DFT results

formula & space group & observed & functional & volume [Å³ per atom] \\
\hline
tetragonal HfTa$_2$Si$_2$ & P4/mbm & - & mBEEF & 15.8 \\
triclinic FrAgSnCl$_5$F & P1 & - & HISS & 32.3 \\
ScSbO3 & R3m & - & DFT-PBEsol & 14.5 \\
tetragonal W$_2$Al$_5$ & P4/mbm & - & EAM (force field) & 19.0 \\
TaSe3 & P21/m & - & rev-vdW-DF2 & 21.8 \\
monoclinic ScIrGa$_2$ & P2$_1$/m & - & DFT-PBEsol & 16.4 \\
orthorhombic Hf$_2$IrPd & Cmcm & - & DFT-r2SCAN & 18.3 \\
triclinic Pd$_4$Ge$_4$Se$_3$S & P1 & - & DFT-r2SCAN & 18.4 \\
tetragonal BaSr$_3$CaZn & I4/mmm & - & DFT-PBEsol & 42.7 \\
tetragonal V$_6$CrRu & P4/mmm & - & WC & 12.7 \\
Cu2AsSe2S & Cmc21 & - & DFT-r2SCAN & 22.0 \\
WC-type molybdenum mononitride & P$\bar{6}$m2 & MoN (P63mc): volume 10.01 Å³/atom (diffraction) & DFT-r2SCAN & 10.1 \\
HfZr3S8 & R-3m & - & rev-vdW-DF2 & 23.1 \\
orthorhombic Fe$_2$GeO$_5$ & Cmcm & - & DFT-PBEsol & 10.8 \\
orthorhombic ordered Sr$_{0.5}$Ca$_{0.5}$Cl$_2$ & Cmmm & - & DFT (LDA) & 28.7 \\
monoclinic Y$_2$Cu$_3$AlGa & Cm & - & GAM & 18.6 \\